Calculated properties

When a (100) slab of GaAl₃N₄ (Pmn2₁, orthorhombic) (thickness t = 7.8 Å) is calculated with DFT (PBEsol), the ionization energy is 5.76 eV.
When Cuᵢ⁰ in NbSi₂C₃ (I4̄m2, tetragonal) (supercell size: 30 atoms) is calculated with DFT (PBEsol), the density of states within about 0.4 eV of the Fermi level is 0.382 states/eV per atom.
When a (112̄0) slab of AlBAs₂ (R3m, rhombohedral) (thickness t = 7.4 Å) is calculated with PBE0@PBE, the computed smallest direct gap is 2.357 eV.
We ran PET-OMat-S (machine-learned potential) on As substituting for Si (site 6 of 6) in CSi3 (P3m1) (1 in 24) and found that its substitution energy is 0.16 eV.
We ran DFT (PBEsol) on Fe_Sn (site 1 of 2) in Ba₂SrSn₃O₉ (P4/mmm, tetragonal) (site fraction 1/6) and found that its computed gap between filled and empty levels is 0.000 eV.
We ran r2SCAN meta-GGA on C_N in YN (P6₃/mmc, hexagonal) (site fraction 1/24) and found that its net spin moment of the cell is 1 μB.
When TlInGeCl₃I₃ (R3m, rhombohedral) is calculated with r2SCAN meta-GGA (remark: doubtful: it includes the strain energy of another functional's geometry), the energy of formation is -0.76 eV/atom.
We ran DFT (PBE) on a (110) slab of WGeSi (I4mm, tetragonal) (thickness t = 13.8 Å) (remark: doubtful: it includes the strain energy of another functional's geometry) and found that its surface energy is 1.95 J/m2.
We ran SevenNet-0 (machine-learned potential) on Ni12AlGeSi2 (I4/mmm) and found that its bulk modulus is 181 GPa.
We ran MACE-MPA-0 (machine-learned potential) on V_N⁰ (site 2 of 2) in orthorhombic MgSiN₂ (Pna2₁, orthorhombic) (32-atom cell, chemical potentials of the pure elements) and found that its defect formation energy is 4.52 eV.
When AuCd (R-3m) is calculated with PET-OMat-S (machine-learned potential), the volume is 19.6 Å³/atom. Measurements on AuCd (Pm-3m) find a volume of 18.30 Å³/atom (diffraction).
When ZrTaNbMo3C6 (Pm) is calculated with DFT (PBE) (remark: doubtful: it includes the strain energy of another functional's geometry), the energy of mixing from ZrTa2Mo3C6 and ZrNb2Mo3C6 in the P2/m structure is -0.393 meV/atom.
When a sheet of SnSSe (P21/m) (1 layer) is calculated with PBE+D3(BJ), the electron affinity is 5.19 eV.
We ran DFT (PBE) on EuSnN2 (P3m1) and found that its mean Fermi velocity is 0.867 10⁵ m/s and its largest spin moment on one atom is 6.336 μB.
We ran rSCAN on a thin (001)-oriented layer of RhGe (thickness of about 10 Å, with substitution of the outermost Ge by Sb) and found that its density of states within about 0.2 eV of the Fermi level is 0.481 states/eV per atom.
When a (110) slab of half-Heusler LiCdAs (thickness t = 8.9 Å) is calculated with DFT (PBE), the surface energy is 0.47 J/m2.
We ran DFT (PBEsol) on a (001) slab of PdAu (P2/m, monoclinic) (thickness t = 18.4 Å) and found that its work function is 5.42 eV.
When KTl₂Bi₃S₆ (C2/m, monoclinic) is calculated with r2SCAN meta-GGA, the volume is 27.3 Å³/atom.
We ran PBE+D3(BJ) on Cl_Se in VSe₂ (P3̄m1, trigonal) (1-in-16 doping, with +1.5% equibiaxial strain parallel to (0001)) and found that its substitution energy is -0.78 eV.
When V_Hf⁰ in rocksalt HfN (32-atom supercell, Hf-rich conditions) is calculated with SevenNet-l3i5 (machine-learned potential), the defect formation energy is 2.10 eV.
When a neutral Pt vacancy (12-fold site) in Pt10AuAlP2 (Pmmm) (28-atom cell) is calculated with DFT (PBE) (remark: doubtful), the density of states within about 0.4 eV of the Fermi level is 0.459 states/eV per atom.
We ran DFT (PBEsol) on a (100) slab of TiTaSi₂ (Immm, orthorhombic) (thickness t = 7.1 Å) and found that its mean distance to the nearest neighbour is 2.552 Å, its distance between the film's outermost nuclei is 5.370 Å and its shortest distance between two atoms is 2.518 Å.
We ran DFT (PBE) on Ag_Zn (site 5 of 5) in MgZn₅O₆ (Cm, monoclinic) (site fraction 1/15) and found that its substitution energy is 3.84 eV.
We ran PET-OMAD-S (machine-learned potential) on zincblende MgSe (F4̄3m, cubic) and found that its volume is 26.2 Å³/atom.
We ran DFT (PBE) on InGaB2Sb4 (Cm) and found that its energy of formation is 0.34 eV/atom.
We ran DFT (PBEsol) on a (112̄0) slab of GeSb₂Se₄ (R3̄m, rhombohedral) (thickness t = 9.7 Å) and found that its surface energy is 0.19 J/m2.
We ran optB88-vdW on In_Si in CoNiSi₄ (P4/mmm, tetragonal) (1-in-16 doping, with -1% equibiaxial strain parallel to (001)) and found that its density of states within about 0.4 eV of the Fermi level is 0.219 states/eV per atom.
When a (010) slab of TiGeO₄ (Cmmm, orthorhombic) (thickness t = 13.0 Å) is calculated with r2SCAN meta-GGA, the mean distance to the nearest neighbour is 1.864 Å, the distance between the film's outermost nuclei is 12.33 Å and the shortest distance between two atoms is 1.796 Å.
When Ga2Al5PAs6 (Cm) is calculated with PET-OMAD-S (machine-learned potential), the bulk modulus is 68 GPa.
We ran DFT (PBE) on a (112̄0) slab of InAlN₂ (P3m1, trigonal) (thickness t = 9.8 Å) (remark: doubtful: it includes the strain energy of another functional's geometry) and found that its surface energy is 1.29 J/m2.
We ran PET-MAD-S 1.6 (machine-learned potential) on Nb₂AsP (Imm2, orthorhombic) and found that its bulk modulus is 163 GPa.
We ran PBE+D3(BJ) on Bi substituting for Zr in ZrTiSe4 (P2/m) (under +2.4% of biaxial strain in the (100) plane, 1 in 4) and found that its substitution energy is 3.52 eV.